Calculated properties

Compound  Space group  measured  Theory  B0 [GPa]
scheelite-type barium tungstate  I4_1/a  bulk modulus 57 GPa (scheelite, powder x-ray diffraction under pressure)  r2SCAN  64
BaPtGa  P-6m2  -  PBEsol  62
AsGaIn2PSb  Cm  -  PBEsol  57
ordered TiS0.75Se0.75Te0.5  P3m1  -  r2SCAN+rVV10  34
Ag2GaS4Sc  I-4  -  HSE12s  60
CdPbC4N4S4  C2  -  PBEsol  11
AgLa2Y  P4mm  -  PBEsol  36
Zr4GaZnC2  P-6m2  -  PBEsol  125